Calculated properties

r²SCAN run on RhFeNi2O6 (R3), R3 order with 100% unlike pairs finished: electronic DOS in a window of about ±0.4 eV centered on the Fermi energy = 0.338 states/eV per atom, spin polarization P close to the Fermi level = 91.18 %, maximum local spin moment = 3.969 μ_B
HSE run on Al4Si2SeS (P1) finished: total-energy difference E − E(ordered I-4) = 43.25 meV/atom
MACE-MPA-0 (machine-learned potential) run on RhCo3Ag3Pt (#115) finished: cell volume per atom = 14.7 Å³/atom
GGA-PBEsol run on germanium(IV) sulfide (#227) finished: cell volume per atom = 19.1 Å³/atom; vs experimental value: GeS2 (I-42d): volume 22.88 Å³/atom (diffraction)
HSE06+D3 run on C4Br4S3 (P-1), -0.75% biaxial strain in the (010) plane finished: cell length a = 8.076 Å, b-axis length = 8.343 Å, c-axis length = 9.079 Å, mass per unit volume = 2.822 g cm⁻³, avg. NN distance r_NN = 1.706 Å, shortest bond length from Br to its first coordination sphere = 1.848 Å
GGA-PBEsol run on nickel germanide (#194) finished: optical reflectance for 589 nm light = 57.84 %, refractive index at 589 nm = 2.565, extinction coefficient at 589 nm = 3.410, refractive index at 193 nm = 1.217, extinction coefficient at 193 nm = 2.323
r²SCAN run on NbWRuNi5 (Pmm2), -3% biaxial strain in the (001) plane finished: largest Ni–ligand distance in the first coordination shell = 2.665 Å, strain component in the direction normal to (001) = 3.640 %
r²SCAN run on Sc2Co4SnGe (#129) finished: electronic DOS in a window of about ±0.4 eV centered on the Fermi energy = 0.481 states/eV per atom, spin polarization P close to the Fermi level = 20.24 %, VRH shear modulus G = 84.62 GPa, E_VRH = 214.1 GPa, elastic modulus C11 = 270.0 GPa, elastic modulus C12 = 78.35 GPa
r²SCAN run on Al4GaN4As (#119) finished: cell length a = 3.268 Å, c-axis length = 23.38 Å, mass per unit volume = 4.104 g cm⁻³, avg. NN distance r_NN = 1.970 Å, shortest bond length from As to its first coordination sphere = 2.353 Å, largest As–ligand distance in the first coordination shell = 2.353 Å
MACE-MPA-0 (machine-learned potential) run on Mn2Fe5In (I4/mmm), on the lattice of Mn2Fe5Al finished: elastic modulus C44 = 144.1 GPa, Poisson's ratio (Hill) = 0.356, longitudinal wave velocity of the polycrystalline aggregate = 5.658 km/s, shear sound speed (polycrystalline) = 2.676 km/s, Debye characteristic temperature from elastic data = 397.5 K
r2SCAN+SOC run on ordered Si1.5Sn0.5C (#156) finished: cell volume per atom = 15.3 Å³/atom
DFT-LDA run on CaGaAsO (#186), shear strain of +0.75% between the [0001] and [1-100] directions finished: hole effective mass m_h* harmonically averaged over directions = 0.194 m₀
HSE06+D3(BJ) run on HfSnS4 (#12) finished: calculated band gap E_g = 1.04 eV
r²SCAN run on HgSb2SeSCl2 (#8), +1% biaxial strain parallel to (100) finished: cell volume per atom = 29.3 Å³/atom
SevenNet-0 (machine-learned potential) run on NiRu7 (#225) finished: wavenumber of the lowest-lying optical phonon at the Brillouin zone centre (negative if imaginary) = -101.9 cm-1
r²SCAN run on Ba3La4O9 (R3) finished: hole effective mass m_h* harmonically averaged over directions = 2.306 m₀